Calculated properties

According to SCAN+rVV10, La3AsO6 (R-3) has an E_form of -3.10 eV atom⁻¹.
At the GGA-PBEsol level, lithium triniobate (LiNb3O8) (Cm) shows a calculated band gap of 2.40 eV. Measurements on LiNb3O8 (P21/c) find a band gap of 3.89 eV (powder, optical absorption edge).
At the r²SCAN level, CdP2Pb (I-42d) shows a B0 of 56 GPa.
At the EAM (force field) level, PdPtTi2 (P4/mmm) shows a B0 of 146 GPa.
At the optB88-vdW level, AgIn3Sb2Te2 (P-4m2) (+1% biaxial strain in the (001) plane) shows a ΔE vs. the undeformed cell of 0.938 meV/atom and an average in-plane stress (σxx + σyy)/2 (tensile > 0) of 0.402 GPa.
According to BEEF-vdW, Ge2MgPtSr (I-4m2) (ε_biax = +2.25% in the (001) plane, all other strains zero) has a density of electronic states g(E) within roughly 0.2 eV on either side of the Fermi level of 0.387 states/eV per atom, a ΔE vs. the undeformed cell of 8.477 meV/atom and an average in-plane stress (σxx + σyy)/2 (tensile > 0) of 2.778 GPa.
According to GGA-PBEsol, InNi2Pt2Sc2Zn (P-4m2) has an E_form of -0.69 eV atom⁻¹.
At the optB88-vdW level, Au2BaSi2 (Fmmm) shows a density of electronic states g(E) within roughly 0.4 eV on either side of the Fermi level of 0.369 states/eV per atom.
According to r²SCAN, Br2H4MgO2 (C2/m) has an E_form of -1.36 eV atom⁻¹.
According to GGA-PBEsol, NaLi2BiBr6 (R-3) (+2.25% biaxial strain in the (0001) plane) has a ΔE vs. the undeformed cell of 3.265 meV/atom and an average in-plane stress (σxx + σyy)/2 (tensile > 0) of 0.778 GPa.
At the LDA level, Cs2Pb2S2Se2Sr (C2/m) shows a harmonic mean of the directional hole effective masses of 0.813 m0.
At the GGA-PBEsol level, CdLaSi (I41md) (same cell size and shape as LaAgSi) (remark: without LO-TO splitting) shows a maximum zone-center phonon frequency (no LO-TO splitting) of 337 cm-1.
According to LDA, Ba2S3Se5Sr2Ti2 (P1) has an electron effective mass m* of 1.67 m0.
At the vdW-DF2 level, C4MoSi2Ti (P3m1) (under 4 GPa pressure) shows a calculated band gap of 0.00 eV.
According to PET-OMAD-S (machine-learned potential), AlAs5Ga2La2 (I-4m2) has an average volume per atom of 28.2 A^3/atom.
At the HSE level, CoMn3Ni2 (P4/mmm) shows a net magnetization of 2.37 μB per atom.